Computed values

| crystal | symmetry | case | method | volume [Å³ per atom] | measured |
|---|---|---|---|---|---|
| Ag3Br4Cu | R-3m, #166 | - | GFN1-xTB (tight binding) | 24 | - |
| Ba2MnReSb4 | I-4m2, #119 | - | DFT-PBE | 29 | - |
| CdSeTeZn | P3m1, #156 | - | DFT (LDA) | 27 | - |
| D019 GaTi3 | P6_3/mmc, #194 | - | PET-MAD-S 1.6 (machine-learned potential) | 16 | volume 16.54 Å³/atom (diffraction) |
| Y2RuMnO6 | Fm-3m | - | CHGNet 0.3.0 (machine-learned potential) | 12 | - |
| SnGe2Si3N8 | Pm | - | DFT-PBE | 12 | - |
| PtCu5 | Cmmm | +1% uniaxial strain along [001] | PET-OMAD-S (machine-learned potential) | 12 | - |
| AsGaInP | R3m, #160 | - | DFT-PBE | 26 | - |
| AlGa2As3 | P3m1 | - | GFN1-xTB (tight binding) | 23 | - |
| Nd2AgGa | P4/mmm | at 6 GPa | DFT-PBEsol | 22 | - |
| Hg2SeTe3Zn2 | Pm, #6 | biaxially strained by -1% in the (001) plane | PET-OMAD-S (machine-learned potential) | 29 | - |
| L12 YPt3 | Pm-3m | - | MACE-MPA-0 (machine-learned potential) | 18 | volume 16.93 Å³/atom (diffraction) |